Simulation summary

GeSi9 in R3m, phosphorus dopant on a silicon site (P(Si)) (site 4 of 9), 1-in-27 replacement
functional: r2SCAN
remark: doubtful: it includes the strain energy of another functional's geometry
substitution energy E_sub: 0.40 eV

ScSb3Se2Te4 in Pm, two-dimensional crystal, 1-layer
functional: r2SCAN+rVV10
remark: doubtful: it includes the strain energy of another functional's geometry
formation energy from the elements: -0.50 eV per atom

TiMoN in Imma
functional: PET-OMat-S (machine-learned potential)
bulk modulus B0: 237 GPa

Al2InN3 in Cmc21, neutral N vacancy (3-fold site), 48-atom cell, from the pure elements
functional: PBE
E_form: 4.22 eV

TiNbSiGe in Cm, (010)-oriented surface, 5.4 Å thick layer
functional: PBE
mean nearest-neighbor separation: 2.498 Å
distance between the top and bottom atomic planes of the slab: 4.106 Å
shortest interatomic contact: 2.416 Å

Sc6InN7 in C2/m, carbon dopant on a nitrogen site (C(N)) (site 2 of 4), 1-in-14 replacement
functional: PBEsol
lattice parameter along the a axis: 13.93 Å
lattice parameter b: 3.188 Å
c: 7.799 Å
⟨dNN⟩ (dopant site, 6-fold coordination): 2.261 Å
change in average atomic volume: 0.789 %

Li4CaN2 in I4_1/amd
functional: PBEsol
calculated largest energy gap near the Fermi level: 1.373 eV
calculated occupied-unoccupied gap: 1.373 eV

beta-Si3N4, oxygen dopant on a nitrogen site (O(N)) (site 1 of 2), 1-in-16 replacement
functional: PBEsol
lattice parameter along the a axis: 7.580 Å
c: 2.967 Å
⟨dNN⟩ (dopant site, 3-fold coordination): 1.803 Å
change in average atomic volume: 0.663 %

Cu2GaBSe4 in I-4
functional: PET-MAD-S 1.6+D3(BJ) (machine-learned potential)
remark: without LO-TO splitting
highest Γ-point phonon frequency: 521 cm⁻¹

LiRuIn2 in Fm-3m, (110)-oriented surface, 9.1 Å thick layer
functional: PET-MAD-S 1.6 (machine-learned potential)
surface energy σ: 0.99 J/m^2

tetragonal SnF2, indium dopant on a tin site (In(Sn)), doped with 12.5% indium
functional: PBE
net spin magnetisation per cell: 1 Bohr magnetons
largest single-site spin moment (m_max): 0.860 Bohr magnetons

C40 TaSi2, (0001)-oriented surface, 4.4 Å thick layer
functional: PBE
mean nearest-neighbor separation: 2.580 Å
distance between the top and bottom atomic planes of the slab: 2.409 Å
shortest interatomic contact: 2.580 Å

Hf2TiSnS8 in Cm, two-dimensional crystal, 1-layer
functional: PBE+D3(BJ)
calculated minimum direct band gap: 0.880 eV

Nb2WMoSe8 in Pmm2
functional: GFN1-xTB (tight binding)
density of electronic states g(E) within roughly 0.4 eV on either side of the Fermi level: 0.602 states/eV per atom

ZrO2 in Pnma, (001)-oriented surface, 9.7 Å thick layer
functional: PBEsol
surface energy σ: 0.82 J/m^2
observed: ZrO2 (amorphous): mean surface energy = 0.5 J/m² (surface in air, drop solution calorimetry)

antiperovskite Ca3PbO, manganese dopant on a lead site (Mn(Pb)), 1-in-8 replacement
functional: r2SCAN
lattice parameter along the a axis: 4.852 Å
⟨dNN⟩ (dopant site, 12-fold coordination): 3.444 Å
change in average atomic volume: 0.364 %

Ru2GeSi in P21, (001) surface, 9.7 Å film
functional: HSE06
calculated E_gap: 0.41 eV
observed: bulk RuSi0.5Ge0.5 (alloy, P213): band gap = 0.2 eV (electrical transport)

Al3PAsSb in P3m1, (11-20)-oriented surface, 4.1 Å thick layer
functional: HSE06+D3(BJ)
conduction band minimum below the vacuum level: 3.46 eV

TiSiO4 in Cmmm, (010) surface, 12.7 Å film
functional: PBEsol
E_vac − E_VBM: 7.64 eV

Janus SnSSe in P3m1, two-dimensional crystal, 4 layers thick
functional: HSE06@PBE
calculated E_gap: 1.07 eV
observed: SnSSe (alloy, P-3m1): band gap = 1.59 eV (nanostructure, diffuse reflectance)

InGaScAlO6 in R3
functional: MACE-MPA-0 (machine-learned potential)
bulk modulus B0: 183 GPa

GaAlP2 in P-4m2, (100)-oriented surface, 9.7 Å thick layer
functional: PBEsol+D3
conduction band minimum below the vacuum level: 4.59 eV

BaCd2P2 in P-3m1, (10-11)-oriented surface, 3.4 Å thick layer
functional: PBE+D4
calculated E_gap: 1.11 eV
observed: bulk BaCd2P2 (P-3m1): band gap = 1.51 eV (extrapolated with Varshni's formula, for 0 K, by photoluminescence)

AlIn2GaPAs3 in Pm
functional: PBEsol
density: 4.895 g cm⁻³
mean nearest-neighbor separation: 2.454 Å
lattice parameter along the a axis: 5.819 Å
lattice parameter b: 4.121 Å
c: 16.47 Å
angle between the a and c axes of the conventional cell: 90.12 °

Cu2InGaO4 in P-3m1
functional: SevenNet-0 (machine-learned potential)
remark: without LO-TO splitting
highest Γ-point phonon frequency: 719 cm⁻¹

InGa3Se4 in P3m1, silicon dopant on an indium site (Si(In)), 1-in-4 replacement
functional: LAK
remark: doubtful: it includes the strain energy of another functional's geometry
substitution energy E_sub: 2.08 eV

MgZnO2 in P3m1, neutral oxygen-site vacancy (V(O)) (next to 1 Mg and 3 Zn), biaxially strained by -4.5% in the (0001) plane, cell of 36 atoms
functional: HSE06@PBE
calculated largest energy gap near the Fermi level: 3.487 eV
calculated occupied-unoccupied gap: 3.487 eV
observed: MgZnO2 (alloy, P63mc): band gap = 4.5 eV (film)

L12 LaPd3 in Pm-3m
functional: PBE
remark: doubtful: it includes the strain energy of another functional's geometry
formation energy from the elements: -0.75 eV per atom

Ga2TeSe in P6_3mc, two-dimensional crystal, 3 layers thick
functional: r2SCAN+D3(BJ)
mean nearest-neighbor separation: 2.496 Å
vertical height h between the lowest and highest atoms: 21.39 Å
average spacing between adjacent layers: 8.279 Å

BaSi2 in P6/mmm, arsenic dopant on a silicon site (As(Si)), 1-in-24 replacement
functional: PBE
density of electronic states g(E) within roughly 0.4 eV on either side of the Fermi level: 0.523 states/eV per atom

GeSn2S3Se3 in Cm
functional: PBE0@PBE
calculated E_gap: 1.87 eV

Hf2ZrTi2N5 in I4/mmm, (110)-oriented surface, 4.4 Å thick layer
functional: PW91
calculated E_gap: 0.00 eV